Q: What does MACE-MPA-0 (machine-learned potential) give for MgLaZn₂In (space group F222, #22) (chemically ordered, I-4m2)?
A: The volume is 23 Å³/atom.

Task: estimate the rev-vdW-DF2 result for ordered Bi₂Se₀.₅S₀.₅Te₂ (space group C2/m, #12) (C2/m chemical order, 67% hetero-pairs).
Answer: volume 32 Å³/atom

Q: What does DFT (LDA) give for CaGe₂S₃ (space group I4/mmm, #139)?
A: The volume is 20 Å³/atom.

Task: estimate the DFT (r2SCAN) result for Mn₄TaNbO₉ (space group P3c1, #158).
Answer: volume 12 Å³/atom

Q: What does PET-OMAD-S (machine-learned potential) give for Ru₃Ga₂B₂ (space group Cmmm, #65) (+1.2% uniaxial strain parallel to [001])?
A: The volume is 11 Å³/atom.

Task: estimate the SG4 result for Co₄PtAl₅ (space group P4/mmm, #123).
Answer: volume 12 Å³/atom

Q: What does DFT (r2SCAN) give for Hg₃Mg₄S₃Te₄ (space group R3m, #160)?
A: The volume is 30 Å³/atom.

Task: estimate the DFT (r2SCAN) result for Ti₃Pt (space group Cmcm, #63).
Answer: volume 17 Å³/atom
When Ti3Pt (Pm-3n) is measured, the volume is 15.91 Å³/atom (diffraction).